First-principles data

Compound  Symmetry  Method  Result  expt.
HfNi2IrB2  P6222  DFT (r2SCAN)  volumetric mass density 13.02 g/cm3; decomposition energy ΔEd (compound minus competing phases) 23 meV/atom; cohesive energy (E_coh) 6.52 eV per atom; DOS at EF 0.28 per eV per atom  -
B2 Mg0.5Hg0.5  -  DFT (r2SCAN)  volumetric mass density 9.09 g/cm3; decomposition energy ΔEd (compound minus competing phases) -39 meV/atom; cohesive energy (E_coh) 1.31 eV per atom; DOS at EF 0.31 per eV per atom  -
LiBeSb  F-43m  DFT (r2SCAN)  volumetric mass density 4.50 g/cm3; decomposition energy ΔEd (compound minus competing phases) -9 meV/atom; cohesive energy (E_coh) 2.98 eV per atom  -
Li2AgAsSe4  I-42m  hybrid DFT (HSE06)  calculated band-gap energy 1.8 eV  -
α-Cs3Sb2Cl9  P321  DFT-PBE  enthalpy of formation -1.5 eV per atom  -
VSe2I2  C2/m  r2SCAN+rVV10  cell volume per atom 29 Å3/atom  -
2H-MoSe2  P63/mmc  hybrid DFT (HSE06)  calculated min. direct gap 1.78 eV  smallest direct gap = 1.69 eV (2H, single crystal, 77 K, A exciton series limit, E perpendicular to c, exciton absorption series)
Gd2Mg3Au5  R-3m  r2SCAN+rVV10  maximum local moment m_max 7.10 μ_B; net magnetization 0.00 T; absolute value of the spin polarization at EF 0.0 %; energy advantage of parallel spin alignment over the best alternative arrangement -4 meV per magnetic atom  -
Nb3Mo3Rh2  R32  DFT-PBE  enthalpy of formation -0.2 eV per atom  -
Rb4BaS3  Imm2  r2SCAN+rVV10  volumetric mass density 2.89 g/cm3; decomposition energy ΔEd (compound minus competing phases) 101 meV/atom; cohesive energy (E_coh) 3.28 eV per atom  -
Cd2In4Bi3  R-3m  DFT (r2SCAN)  enthalpy of formation 0.0 eV per atom  -
CsCu3O2  C2/c  DFT (r2SCAN)  cell volume per atom 22 Å3/atom  CsCu3O2 (P-3m1): volume = 21.65 Å³/atom (diffraction)
WNiSi  Pnma  DFT (r2SCAN)  cell volume per atom 13 Å3/atom  -
La2NiAlI  P-6m2  DFT (r2SCAN)  magnetic moment 0.0 μB/atom  -
LiScBeP2  P3m1  DFT (r2SCAN)  cell volume per atom 15 Å3/atom  -
NpF5  I4/m  DFT (r2SCAN)  volumetric mass density 5.77 g/cm3; decomposition energy ΔEd (compound minus competing phases) 18 meV/atom; cohesive energy (E_coh) 5.04 eV per atom  -